DFT results

Compound	Space group	Case	Theory	Remark	Result	lab value
H₄NF-I	-	at 9 GPa	MS1	-	volume per atom 7.6 Å³ per atom	H4NF (P63mc) at ambient pressure: volume = 10.17 Å³/atom (diffraction)
YAgSn2S4	P2/m	-	RS-DDH	-	calculated band gap Eg 1.03 eV	-
Nb3MoRu2	P4/mmm	-	MACE-MPA-0 (machine-learned potential)	-	B0 227 GPa	-
W2CuNi	P4/mmm	-	HSE06	-	enthalpy of formation 0.40 eV/atom	-
orthorhombic ordered YSb₀.₂P₀.₈	Immm	under +2.25% shear between [010] and [001]	OFR2	-	N(E) within ~0.2 eV of EF 0.113 states/eV per atom	-
tetragonal Mg₃YAu₄	P4/mmm	with the lattice vectors of Mg₃YPd₄	HSE06	doubtful: the k-mesh, or the interpolation on it, may be too coarse	N(E) within ~0.2 eV of EF 0.291 states/eV per atom	-
LaPd2Sn2	C2/m	-	GAM	doubtful: it relaxed to a cell whose proportions differ from the given one's by over 8%	volume per atom 24.3 Å³ per atom	-
monoclinic ordered In₀.₅Ga₀.₅Se	Cm	-	r2SCAN	-	enthalpy of formation -0.59 eV/atom	-
monoclinic Ba₂CdB₂O₆	C2/m	+2% [010] uniaxial strain	PBEsol	-	low-frequency dielectric constant 13.5	-
tetragonal V₈Rh	I4/mmm	-1.2% [001] uniaxial strain	r2SCAN	-	volume per atom 13.2 Å³ per atom	-
YScV2O8	I-4	-	AM05	-	calculated smallest direct gap 2.457 eV	-
SrCaO2	P4/mmm	-	HSE12	-	calculated smallest direct gap 5.412 eV	-